Pb2HfTiO6 (P4mm), neutral Hf interstitial, 30-atom cell, from the pure elements / MACE-MPA-0 (machine-learned potential) / formation energy 2.0 eV
orthorhombic GeC (Imm2), neutral H_i defect, 30-atom host supercell / GGA-PBE / density of states within about 0.4 eV of the Fermi level 0.254 states/eV per atom
Sn2GeSe6, sheet / r²SCAN / lattice constant a 3.762 Å / lattice constant b 19.55 Å / mean distance to the nearest neighbour 2.634 Å / height between the outermost atoms 3.200 Å / mean distance from Se to its 3 nearest neighbours 2.667 Å
w-BN (P63mc), (10-10) slab, 8.9-Å-thick slab / revPBE / ionization potential 6.3 eV
cubic SrF2 (Fm-3m), (111) slab, 6.8-Å-thick slab / HSE06@PBE / theoretical band gap 8.3 eV
tetragonal LaOI (P4/nmm) / vdW-DF-cx / theoretical smallest direct gap 3.224 eV [observed: band gap = 4.82 eV (powder, diffuse reflectance)]
trigonal PdCs2C2 (P-3m1), B_C defect, 1 out of 12 / LDA (remark: doubtful) / net spin moment of the cell 1 μB / largest spin moment on one atom 0.190 μB
monoclinic AlGa3In2P6 (Cm) / MACE-MPA-0 (machine-learned potential) / volume 23 Å³/atom